## CsCl-type RbCl
r2SCAN+rVV10 results
self-trapping energy EST of a hole: 0.81 eV
energy of the self-trapped hole level above the valence band maximum: 2.59 eV

## KInO2 in R-3m, rhombohedral
optB86b-vdW results
mass density: 5.29 g/cm^3
energy above the convex hull of competing phases: -124 meV atom⁻¹

## crystal of WS2 grown at anion share 0.8 and a temperature of 900 °C, with niobium doping of 10^20.55 per cm³
Our DFT code (r2SCAN) results
log10 p (cm^-3): 20.55
thermal ionisation energy of the acceptor: 0.110 eV
solute supersaturation Δμ: -0.132 eV

## threefold vacancy beside Ta and Al in HfO2 at Δμ(O) = −4 eV
VASP (HSE06 single points, Freysoldt) results
trap depth of the first electron: 1.73 eV
vertical excitation energy of the first trapped electron to the conduction band edge: 3.12 eV
effective correlation energy U: 0.0734 eV
binding energy: 0.857 eV

## GaSb doped to 10^18.6 cm⁻³ with zinc, grown at 700 °C in 10^−1 bar of hydrogen with the anion chemical potential a fraction 1 of the way from the anion-poor to the anion-rich limit, and subsequently annealed at 450 °C
VASP (PBEsol with hybrid band edges) results
log10 p (cm^-3): 18.62
thermal ionisation energy of the acceptor: 0.0107 eV
log10 of the compensating charge concentration in cm⁻³: 16.06
solute supersaturation Δμ: -0.891 eV

## TiRe4OsN2 in R-3m, rhombohedral, NSP calculation
r2SCAN results
ΔHf: -0.40 eV per atom

## MgIrSn in F-43m, cubic
r2SCAN results
atomic volume: 20.2 Å3/atom

## Rb2Pt in Fm-3m
rev-vdW-DF2 results
total magnetic moment per atom: 0.00 Bohr magnetons per atom

## TiAsS in Immm, orthorhombic, (011) surface
PBE results
surface energy σ: 0.39 J/m²

## PbSbF5 in Pbcm, orthorhombic
r2SCAN+rVV10 results
self-trapping energy EST of a hole: 1.37 eV
energy of the self-trapped hole level above the valence band maximum: 3.04 eV

## Rb2MgCl4 in I4/mmm
r2SCAN results
high-frequency dielectric constant ε∞ (r2SCAN): 2.48

## Nd3CuAl5 in P-3m1, trigonal
r2SCAN results
atomic volume: 20.8 Å3/atom

## ThUSb2 in P4/mmm, (001) surface
RPBE results
H adsorption energy (RPBE): 0.23 eV

## Ca2SbI in R-3m
r2SCAN+rVV10 results
ΔHf: -1.48 eV per atom

## tetragonal YOF in P4/nmm, tetragonal
HSE06 results
theoretical minimum direct band gap: 6.89 eV
expt.: YOF (R-3m): band gap = 7.2 eV (powder)

## HfCoGa5 in P4/mmm, tetragonal
BEEF-vdW results
atomic volume: 16.4 Å3/atom

## La2AlGe in Amm2
PBE results
ΔHf: -0.65 eV per atom

## BaZn in R-3m, rhombohedral
optB86b-vdW results
atomic volume: 37.5 Å3/atom

## AcPt2Si2 in C2/m, monoclinic, (311) surface
r2SCAN results
surface energy σ: 1.20 J/m²

## Mg2HfTa6O11 in P-3m1
r2SCAN results
bulk modulus K: 211 GPa

## YbHCl in P4/nmm, tetragonal
the Hubbard-I limit (on PBEsol, with multiplets scaled to measurement) results
f-ion valence in the Hubbard-I approximation: 2

## 4H-SiC, doped with 10^20.6 cm⁻³ Ga, grown at 2200 °C with anion share 1
HSE06 defect energies in mass action results
solute supersaturation Δμ: 0.858 eV

## PdAu2TiO6 in C2/m, monoclinic
HSE06 results
theoretical minimum direct band gap: 1.40 eV

## IrB2 in P6_3/mmc, hexagonal
r2SCAN+rVV10 results
mass density: 12.54 g/cm^3
cohesive energy: 6.79 eV per atom
density of states at the Fermi level: 0.37 per eV per atom